formula; symmetry; case; method; remark; result; measured
MgGeTeO6; P312, #149; -; r²SCAN; -; net magnetic moment μ 0.00 μB per atom; -
Ag2In2GeS6; Cc; -; r²SCAN; -; r2SCAN high-frequency relative permittivity 6.21; -
CsSb2F7; C2/c; (111) surface; r2SCAN+rVV10; -; E_surf 0.29 J m-2; -
CaSeO3; P21/c; -; G₀W₀@r2SCAN; -; calculated G₀W₀ quasiparticle band gap 7.02 eV; -
SrCa4O5; C2/m; -; G₀W₀@r2SCAN; -; calculated G₀W₀ quasiparticle band gap 6.28 eV; -
VSnO4; P-1, #2; -; r2SCAN+U; -; "mass per unit volume 5.98 g/cm^3; decomposition energy (negative if stable) 43 meV/atom"; -
Ru3Cd2O8; C2/m, #12; -; r²SCAN; -; V/N 12.3 Å³/atom; -
Na12Co4GeO28C4P3; P1, #1; -; r2SCAN+U; the magnetic order is undecided; "highest magnetic moment on any atom 2.89 Bohr magnetons; magnetization 0.02 T; FM stabilisation energy against the most favourable competing order -4 meV per magnetic atom"; -
Sr2CdTeO6; P21/c; -; r²SCAN; -; V/N 13.8 Å³/atom; -
V3Ta2Si; P63/mmc, #194; -; r²SCAN; -; net magnetic moment μ 0.00 μB per atom; -
AgKSe; P4/nmm, #129; -; r2SCAN+rVV10; -; calculated VBM–CBM gap 0.92 eV; -
Ta2SrK2O7; I4/mmm, #139; -; DD-r2SCANH with spin-orbit coupling; -; energy by which the lowest direct gap exceeds the band gap with the DD-r2SCANH functional 0.41 eV; -
Ti8Si; C2/m; (31-3) surface; PBEsol; -; electron work function 3.92 eV; -
orthorhombic lanthanum indium oxide; Pnma, #62; -; r²SCAN; -; static dielectric constant κ 24.6; static permittivity = 23.7 (orthorhombic perovskite, single crystal)
MgY2Te; Cmcm, #63; -; r2SCAN+rVV10; -; "mass per unit volume 4.74 g/cm^3; decomposition energy (negative if stable) 59 meV/atom; crystal binding energy relative to isolated atoms 4.04 eV/atom; electronic DOS g(EF) 0.67 per eV per atom"; -
Y3MgZn4; P4/mmm; (110) surface; r²SCAN; -; adsorption energy of the undissociated H2O molecule with the r²SCAN meta-GGA -0.95 eV; -
Cd3Li2O4; R-3m, #166; -; HSE06; -; calculated VBM–CBM gap 1.94 eV; -
NbCs2SeBr5(100) surface; I4mm, #107; -; r2SCAN+rVV10; on (100), next to Nb and Se; "energy barrier for dissociative chemisorption of H2(g) with the chosen functional 1.36 eV; ΔE‡(H2* dissociation, this run's XC functional) 1.44 eV; transition state energy ETS of H2 cleavage (this trial's XC functional) 1.36 eV; energy of H2 fragments coadsorbed on neighboring sites, in the trial's functional 0.87 eV"; -
potassium barium orthophosphate (KBaPO4); Pnma, #62; -; HSE06; -; calculated direct gap Eg^dir 7.03 eV; -
InBiTeO6; P-31c, #163; -; G₀W₀@r2SCAN (with r2SCAN's spin-orbit coupling added); -; "calculated Eg^dir (G0W0+SOC) 3.84 eV; calculated minimum direct gap minus fundamental gap from G0W0 with spin-orbit coupling 0.33 eV"; -
Sn15La4Sr; P4/mmm, #123; no spin; r²SCAN; -; V/N 27.8 Å³/atom; -
Zr2NiN2; I4/mmm, #139; -; r²SCAN; -; net magnetic moment μ 0.00 μB per atom; -
BiNiLaO; P4/nmm, #129; -; PBEsol; -; formation enthalpy -1.61 eV/atom; -
InBiTe; Pnma, #62; -; r2SCAN+rVV10; -; calculated VBM–CBM gap 0.76 eV; -